First-principles data

| Compound | Symmetry | Case | Functional | Remark | Result | measured |
|---|---|---|---|---|---|---|
| monoclinic HfO2 | P2_1/c, No. 14 | substitutional N impurity at the O site (N_O), on O bonded to 3 Hf at 2.08 Å on average, magnetization 0 μB per cell at charge +3 and 1 μB per cell at charge +2, not the lowest-energy form at charge +2 | HISS + one-dimensional multiphonon theory with HSE06 coupling | one charge is never the lowest (negative U); a lower electronic state was found; the carrier changes its orbital on the way; one vibration describes it poorly; from an extrapolated curve; near or past the s-wave limit, so it only shows fast capture; such values missed their lab check badly, and real capture can be far faster | σn (direct multiphonon, 300 K, q = +3) 7.7e-13 cm² | - |
| single Mg atom on free-standing graphene with a six-atom vacancy (one ring removed) whose 6 edge atoms are substituted by O | - | TS for passing through the sheet | r2SCAN+rVV10 | - | d⊥ from the sheet mid-plane 1.03 Å; Bader charge on the Mg atom 0.66 e; d_min(Mg–O) 2.42 Å; deformation energy, E_def, of the 2D sheet 0.07 eV | - |
| gaseous Al(NEt2)3 | - | name: tris(diethylamido)aluminium | ωB97M-V without VV10//ωB97X-D3(BJ) | - | electric dipole moment 0.26 D | - |
| Si dangling bond with back-bonds to two Si and one Ge near the interface between SiO2 and Si0.75Ge0.25(110) pseudomorphic to Si | - | z = 0.9 Å into Si0.75Ge0.25, with z = 0 at interface 2 | HSE06 hybrid DFT | one site in one model; one charge is only metastable; this method failed its lab check on Si and SiC | defect transition level above the valence band of Si0.75Ge0.25 for charge +1 → 0, without lattice relaxation after the transition 0.15 eV; Franck-Condon shift in the final state of the +1 → 0 charge transition 0.19 eV; defect transition level above the valence band of Si0.75Ge0.25 for charge 0 → +1, without lattice relaxation after the transition -0.24 eV; Franck-Condon shift in the final state of the 0 → +1 charge transition 0.21 eV; ΔQ (+1/0) 2.0 amu^½ Å | - |
| amorphous oxide with a metal composition of In:Ga:Zn = 1:4:1 | - | In atom (bonded to 6 O; 3.75 Å from the defect) at interstitial H (charge -1; as a hydroxyl; nearest metals Ga at 2.4 Å, Zn at 2.5 Å, Zn at 2.5 Å, Ga at 2.8 Å and In at 3.0 Å) | r2SCAN meta-GGA | such values missed their lab check, which had only other elements; a learned potential made the glass; it may ionize in a larger cell; metals trap two of the electrons, and in HSE06 such forms are almost never as stable as charge +1 | QCC C_Q for In-115 -291 MHz; electric field gradient asymmetry parameter 0.48 | - |
| HNEt2 adsorbed on Si(100)-(2×1), with one H on each dimer atom | - | adsorbed without dissociation, 0.85/nm² | r2SCAN+rVV10 | - | net Bader charge of the adsorbate 0.00 e; ΔE_vac on adsorption 0.12 eV | - |
| non-crystalline InGaZnO4 | - | O atom (bonded to 1 In, 1 Ga and 2 Zn; 3.80 Å from the defect) at interstitial H (charge +1; as a hydroxyl; nearest metals Zn at 2.3 Å, In at 2.5 Å, Zn at 2.6 Å, Ga at 2.6 Å and Zn at 2.8 Å) | r2SCAN meta-GGA | such values missed their lab check; a learned potential made the glass | ¹⁷O quadrupole coupling C_Q (eQV_zz/h) 1.42 MHz; electric field gradient asymmetry parameter 0.70 | - |
| the reaction Si2H6* → 2 SiH3* on Ir(111) precovered with 1.9 acac per nm² | - | 1.61 nm² cell, acac: acetylacetonate | optB88-vdW//rev-vdW-DF2 | not checked against measurements; an adsorbed state may be short-lived; only a state on top of the layer, and a chemisorbed one may have been missed; it may split as it lands; a bond is so stretched that an adsorbate may be little more than its pieces | energy change of the surface reaction, each species adsorbed on its own -3.54 eV | - |
| polar orthorhombic (Pca21) ZrO2 with Sc on 12.5% of the cation sites and compensating vacancies on 3.12% of the O sites | - | stress-free, one quasi-random Zr28Sc4O62 cell | r2SCAN meta-GGA | not checked against measurements; the polar phase is strongly distorted | a lattice parameter 5.251 Å; lattice constant b 5.074 Å; cell length c 5.114 Å | - |
| Sn2Y | Cmcm, No. 63 | cell edges c, a, b in order of increasing length | r2SCAN meta-GGA | - | unit-cell parameter a 4.404 Å; lattice parameter b 16.620 Å; cell length c 4.324 Å | a = 4.398, b = 16.32, c = 4.304 Å (on the paper's own axes) |
| bilayer of GaSe-type Ga2SSe (Se-Ga-Ga-S from the bottom) on H-MoTe2 with its upper layer shifted 7/12 of the cell's long diagonal from AbA AccA stacking | - | sites lettered from the bottom, anions in capitals, strained to a common lattice, AbA BaaB is at 1/3 | r2SCAN+rVV10 | not checked against measurements | energy relative to AbA BaaB stacking 20.20 meV per unit cell; interlayer distance between facing atomic planes 3.570 Å; electrostatic potential difference (vacuum above minus vacuum below) -160.1 mV | - |
| a-SiO2 surface at a coverage of 4.1 F nm⁻² | - | etch step (*O)2SiF2 + H2O(g) → (*O)SiF2(OH) + *OH (H2O breaking the Si-O back bond), Si center, neighbors before reaction F (1.56 Å), F (1.58 Å), O (1.60 Å) and O (1.61 Å), scission of the 1.61 Å bond, 1.45 nm² cell | HSE06-D3(BJ)//r2SCAN+rVV10 with a ωB97M-V cluster correction | not checked against measurements; one patch of a glass that a learned potential made; one site of one small amorphous model; the surface is metastable, as it has a lower form | E_ads of the reactant (negative if bound) -0.30 eV; product energy minus the sum of the isolated reactant energies -0.05 eV | - |
| TiSi2 | Fddd, No. 70 | isolated [001] wire in vacuum, 0.79 nm in diameter,, a < b < c setting, 30 atoms per wire unit cell, composition Ti10Si20 | PBEsol on rescaled r2SCAN geometries | partly reconstructed from the ideal cut | N(EF) (with broadening, EF within the gap) 0.170 states/(eV atom) | - |
| rutile TiO2 with 1 Ca for Ti and 2 Ta for Ti in 8 formula units | - | lowest arrangement found, stress-free, space group Cm, the ideal rutile cell's axes a ≤ b, single domain at 0 K and fixed strain | r2SCAN+rVV10 with PBEsol's Born charges and ε∞ | this method missed its lab check; the cell is polar, so this may be a frozen ferroelectric's response; undoped rutile TiO2 comes out much too soft | b-axis large-signal dielectric constant κ for a ±1 MV/cm field swing 100; induced dipole moment per unit volume along b at 1 MV/cm (dielectrically stiffer sense) 8.49 μC/cm2; stored energy density U under an electric field of 1 MV/cm in the less polarizable sense along b 4.10 J/cm³; b-axis polarisation at 1 MV/cm relative to zero field (softer sense) 9.08 μC/cm2; energy-storage density W at E = 1 MV/cm (E ∥ b, softer polarity) 4.47 J/cm³ | - |
| gaseous Sn(NHMe)3 | - | name: tris(methylamido)tin | ωB97M-V//ωB97X-D3(BJ) | not checked against measurements | IE_ad 6.28 eV | - |
| otherwise H-terminated Si(001)-(2×1) | - | reaction SiH3Cl(g) → SiH3* + Cl* (dissociative adsorption) at neighbouring atoms of two dimers in one row (bare Ge and bare Ge), 2.36 nm² slab cell | r2SCAN+rVV10 | - | Si-Ge bond length of the newly formed bond in the product 2.38 Å; Cl-Ge bond length of the newly formed bond in the product 2.20 Å | - |
| ionizing collision of an electron with a free SbO molecule yielding Sb + O⁺ + 2e | - | - | ωB97M-V//ωB97X-D3(BJ) | not checked against measurements | thermochemical onset at 0 K 17.88 eV | - |
| tellurium-doped HfO2, orthorhombic, space group Pbcn (No. 60), 12.5% cation-site doping | - | zero pressure, one Hf28Te4O64 SQS | r2SCAN meta-GGA | not checked against measurements | minimum pseudocubic lattice parameter 4.980 Å; intermediate pseudocubic lattice constant 5.236 Å; longest pseudocubic lattice parameter 5.677 Å | - |
| gas-phase dissociation AlH3(NCMe)⁺ → AlH2(NCMe)⁺ + H | - | NCMe: acetonitrile | ωB97M-V//ωB97X-D3(BJ) | not checked against measurements | ΔE of dissociation at 0 K 0.29 eV | - |
| molybdenum thermal ALD on the Mo(321) surface by alternating Mo(C6H6)2 and NH3 pulses | - | doses: 10 Pa for 2 s then 100 Pa for 10 s, with 5 s purges | a mean-field microkinetic model on optB88-vdW//rev-vdW-DF2 (worse than guessing on published processes) | this model missed its lab check; every site acts as a step edge in the model; the precursor already loosens a ligand as it lands; the model has no sink for the precursor's carbon, so any that stays limits growth; saturation is unsure, as dense layers rebuild the surface; no growth of Mo, with solid MoC favoured; that may be false, as this functional puts deposition too far uphill | net Mo GPC at 100 °C 0.00 atoms/nm² | - |
| the gas-phase dissociation TeMeBr → TeBr + CH3 | - | - | r2SCAN-D4//ωB97X-D3(BJ) | not checked against measurements | BDE at 0 K 1.99 eV | - |
| surface reaction between Al(CH3)3* and WF6* giving Al(CH3)3F* and WF5* on tungsten (110) | - | - | optB88-vdW//rev-vdW-DF2 | the same calculation in rev-vdW-DF2 missed its lab check; an adsorbed state has a lower form, perhaps behind a barrier; no saddle, as the path falls straight to the products; further bonds break past the saddle; the top lies below the separated reactants or products | energy of the highest point on the proposed path relative to the reactants adsorbed separately -0.66 eV | - |
| F-covered amorphous Al2O3 (7.2 F nm⁻²) | - | band of the antisymmetric Al-F stretch of F bonded to two Al (mixed with the motion of the slab's own bonds; one mode per cell), lateral cell size 1.1 nm² | rev-vdW-DF2 | such values missed their lab check in r2SCAN+rVV10; one small patch, and a learned potential made the glass; less sure, as it couples to atoms that were held | ω_harm 556 cm-1 | - |
| the aqueous oxidation of the Si-Ge bond of SiF3-GeH3 (a cluster model of SiGe) by H2O2 | - | 3 further explicit waters, etchant at 1 mol/L, multistep oxidation | ωB97M-V/C-PCM//B3LYP-D4 | this method missed its lab check; the change with temperature is unreliable; ωB97M-V's barriers for Ge and SiGe are far above those from measured etch rates | log₁₀(k_TST/s⁻¹) per bond (80 °C, [etchant] = 1 M) 1.2 | - |